compound & symmetry & case & functional & remark & result & experiment \\
\hline
Cu2CdSnS2Te2 & C2 & - & PBEsol & - & bulk modulus 61 GPa & - \\
tetragonal CdZnSSe & P$\bar{4}$m2 & in the unit cell of MgZnSSe & N12 & without LO-TO splitting & highest-frequency Γ mode without LO–TO splitting 318 cm⁻¹ & - \\
Zn3Te2Se & Immm & - & PBEsol & - & bulk modulus 68 GPa & - \\
trigonal SrInGeH & P3m1 & - & vdW-DF3-opt2 & without LO-TO splitting & highest-frequency Γ mode without LO–TO splitting 1014 cm⁻¹ & - \\
hexagonal scandium copper phosphide Sc$_{6}$CuP$_{2}$ & P$\bar{6}$2m & - & r2SCAN & - & ΔH$_{f}$ -0.83 eV atom⁻¹ & - \\
CsHg2GaSe4 & I222 & - & HSE06 & - & volume 34.2 A^3/atom & - \\
cubic barium gold bismuth antimonide Ba$_{4}$Au$_{4}$BiSb$_{3}$ & P$\bar{4}$3m & - & r2SCAN+SOC & - & volume 32.6 A^3/atom & - \\
tetragonal intermetallic NbPt & P4/nmm & in the unit cell of WPt & MS-PBEl & - & electronic density of states near the Fermi level (within about 0.2 eV) 0.582 states/eV per atom; avg. Fermi velocity v$_{F}$ 5.297 10⁵ m/s & - \\
trigonal vanadium tungsten carbide V$_{5}$WC$_{3}$ & P3m1 & in the unit cell of Nb$_{5}$WC$_{3}$ & LDA & doubtful: a control may not isolate what it is meant to, or may not be quite as described & electronic density of states near the Fermi level (within about 0.2 eV) 0.787 states/eV per atom & - \\
cubic Si$_{3}$Sn & Pm$\bar{3}$m & - & PBEsol & - & volume 17.8 A^3/atom & - \\
rhombohedral intermetallic SrRh$_{2}$Zn & R$\bar{3}$m & - & r2SCAN & - & volume 22.2 A^3/atom & - \\
trigonal mercury zinc selenide HgZn$_{3}$Se$_{4}$ & P3m1 & - & Stillinger-Weber (force field) & - & elastic constant C$_{44}$ 20.71 GPa; ν$_{VRH}$ 0.320; v$_{L}$ (polycrystal) 3.932 km s⁻¹; aggregate shear-wave velocity V$_{S}$ 2.023 km s⁻¹; Debye temperature Θ$_{D}$ from the average sound velocity 233.8 K & - \\
Ga4Al3N7 & R3m & - & HSE06 & - & computed E$_{g}$ 3.61 eV & - \\
chalcostibite CuSbS2 & Pnma & at 4 GPa & r2SCAN & without LO-TO splitting & highest-frequency Γ mode without LO–TO splitting 367 cm⁻¹ & CuSbS2 (chalcostibite, Pnma): highest zone-centre phonon 335 cm⁻¹ (film, Raman) \\
Cu2AlGaSe4 & I-4 & - & PBEsol+U & - & volume 21.4 A^3/atom & - \\
wolframite-type InTaO$_{4}$ & - & uniaxially strained by -0.5% along [010] & HISS & - & computed E$_{g}$ (direct) 6.381 eV & - \\